Simulation summary

Formula & Space group & Theory & Result & measured \\
\hline
spinel CoCr2O4 & Fd-3m & PBE & lattice constant a 8.346 Å & a = 8.332 Å (spinel, X-ray diffraction) \\
rock-salt LiBr & - & PBE0 & lattice constant a 5.481 Å & a = 5.501 Å (300 K) \\
tetragonal Ba$_3$InS$_4$Cl & I4/mcm & rev-vdW-DF2 & lattice constant a 8.324 Å; lattice constant c 14.436 Å & a = 8.361, c = 14.381 Å (296 K, diffraction) \\
cubic ScCo$_2$ & Fd$\bar{3}$m & r2SCAN & lattice constant a 6.897 Å & a = 6.928 Å (MgCu2 type) \\
rock-salt KBr & Fm-3m & PBE & lattice constant a 6.702 Å & a = 6.6 Å (NaCl type, 298 K) \\
tetragonal Na$_2$Ti$_2$As$_2$O & I4/mmm & BLYP & lattice constant a 4.122 Å; lattice constant c 15.556 Å & a = 4.07, c = 15.288 Å \\
TeI4 & I41/amd & optB88-vdW & lattice constant a 16.964 Å; lattice constant c 11.810 Å & a = 16.12, c = 11.2 Å (tetragonal, X-ray diffraction) \\
rhombohedral NaLuS$_2$ & R$\bar{3}$m & r2SCAN & lattice constant a 3.886 Å; lattice constant c 19.825 Å & a = 3.887, c = 19.706 Å (diffraction) \\
ZrCl3 & P63/mcm & HSE06+D3 & lattice constant a 6.264 Å; lattice constant c 6.028 Å & a = 6.384, c = 6.134 Å (β) \\
KFeO2 & Pbca & RPBE & lattice constant a 5.742 Å; lattice constant b 11.520 Å; lattice constant c 16.285 Å & a = 5.577, b = 11.227, c = 15.89 Å (diffraction, on the paper's own axes) \\
rutile CrO2 & P42/mnm & rVV10 & lattice constant a 4.455 Å; lattice constant c 2.946 Å & a = 4.42, c = 2.92 Å (rutile) \\
Ba2GdNbO6 & I4/m & PBE & lattice constant a 6.023 Å; lattice constant c 8.610 Å & a = 5.996, c = 8.515 Å (powder, 295 K, combined synchrotron X-ray and neutron Rietveld refinement) \\
orthorhombic I & Cmce & r2SCAN & lattice constant a 7.744 Å; lattice constant b 4.635 Å; lattice constant c 9.857 Å & a = 7.258, b = 4.783, c = 9.824 Å (293 K, selected crystallographic value, on the paper's own axes) \\
tetragonal LaAgSb$_2$ & P4/nmm & r2SCANh & lattice constant a 4.389 Å; lattice constant c 11.112 Å & a = 4.391, c = 10.848 Å (tetragonal ZrCuSi2-type, powder XRD) \\
tetragonal LiBa$_4$Ga$_5$Se$_{12}$ & P$\bar{4}$2$_1$c & RPBE & lattice constant a 14.104 Å; lattice constant c 6.676 Å & a = 13.591, c = 6.515 Å (93 K, diffraction) \\
monoclinic CrCl$_3$ & - & BEEF-vdW & lattice constant a 6.109 Å; lattice constant b 10.576 Å; lattice constant c 6.408 Å; cell angle β 108.08 degrees & a = 5.959, b = 10.321, c = 6.114 Å (monoclinic layered, 298 K, single crystal diffraction, on the paper's own axes) \\
orthorhombic PdS$_2$ & - & r2SCAN+rVV10 & lattice constant a 5.479 Å; lattice constant b 5.562 Å; lattice constant c 7.512 Å & a = 5.46, b = 5.541, c = 7.531 Å (powder, on the paper's own axes) \\
orthorhombic LiEuPSe$_4$ & Ama2 & r2SCAN & lattice constant a 9.803 Å; lattice constant b 9.898 Å; lattice constant c 7.425 Å & a = 10.559, b = 10.415, c = 6.492 Å (crystal structure refinement, on the paper's own axes) \\
stephanite (Ag$_5$SbS$_4$) & - & r2SCAN+D4 & lattice constant a 7.778 Å; lattice constant b 12.322 Å; lattice constant c 8.634 Å & a = 7.84, b = 12.47, c = 8.54 Å (diffraction, on the paper's own axes) \\
euclase (BeAlSiO$_4$(OH)) & - & revTPSS & lattice constant a 4.655 Å; lattice constant b 14.395 Å; lattice constant c 4.801 Å; cell angle β 100.24 degrees & c = 4.633 Å (euclase, monoclinic, single crystal, 300 K, P21/a setting, single-crystal XRD, on the paper's own axes) \\
orthorhombic LaNi$_{12}$B$_6$ & Cmc2$_1$ & PBE & lattice constant a 9.618 Å; lattice constant b 7.418 Å; lattice constant c 11.094 Å & a = 9.598, b = 7.414, c = 11.075 Å (diffraction, on the paper's own axes) \\
Ni3S4 & Fd-3m & revPBE & lattice constant a 9.527 Å & a = 9.471 Å \\
triclinic RuP$_4$ & - & revPBE & lattice constant a 4.763 Å; lattice constant b 7.229 Å; lattice constant c 7.607 Å; cell angle α 111.19 degrees; cell angle β 90.37 degrees; cell angle γ 100.43 degrees & a = 4.713 Å (diffraction, on the paper's own axes) \\
tetragonal CdMoTeO$_6$ & P$\bar{4}$2$_1$m & PBE & lattice constant a 5.346 Å; lattice constant c 9.468 Å & a = 5.284, c = 9.059 Å (powder X-ray diffraction) \\
monoclinic LiV$_3$O$_8$ & P2$_1$/m & optB86b-vdW & lattice constant a 6.661 Å; lattice constant b 3.558 Å; lattice constant c 11.750 Å; cell angle β 104.49 degrees & - \\
schreibersite (Fe$_3$P) & - & rVV10 & lattice constant a 9.079 Å; lattice constant c 4.386 Å & a = 9.104, c = 4.463 Å (tetragonal Ni3P-type, powder, 300 K, X-ray diffraction) \\
α-SrTa$_2$O$_6$ & - & vdW-DF2 & lattice constant a 11.315 Å; lattice constant b 7.783 Å; lattice constant c 5.743 Å & a = 11.013, b = 7.632, c = 5.621 Å (diffraction, on the paper's own axes) \\
NiAs-type PtSn & P63/mmc & vdW-DF3-opt2 & lattice constant a 4.152 Å; lattice constant c 5.485 Å & a = 4.11 Å (NiAs type) \\
A15 V$_3$Si & Pm$\bar{3}$n & SCAN & lattice constant a 4.671 Å & a = 4.71 Å (A15, Cr3Si type) \\
geikielite (MgTiO$_3$) & R$\bar{3}$ & HSE06+D3 & lattice constant a 5.004 Å; lattice constant c 13.707 Å & a = 5.054, c = 13.898 Å (geikielite, ilmenite type, 299 K, X-ray diffraction) \\
rock-salt YbSe & Fm$\bar{3}$m & revPBE & lattice constant a 5.929 Å & a = 5.932 Å (diffraction) \\
AlB2-type ZrB2 & P6/mmm & BEEF-vdW & lattice constant a 3.171 Å; lattice constant c 3.544 Å & a = 3.169, c = 3.531 Å (C32 (AlB2 type)) \\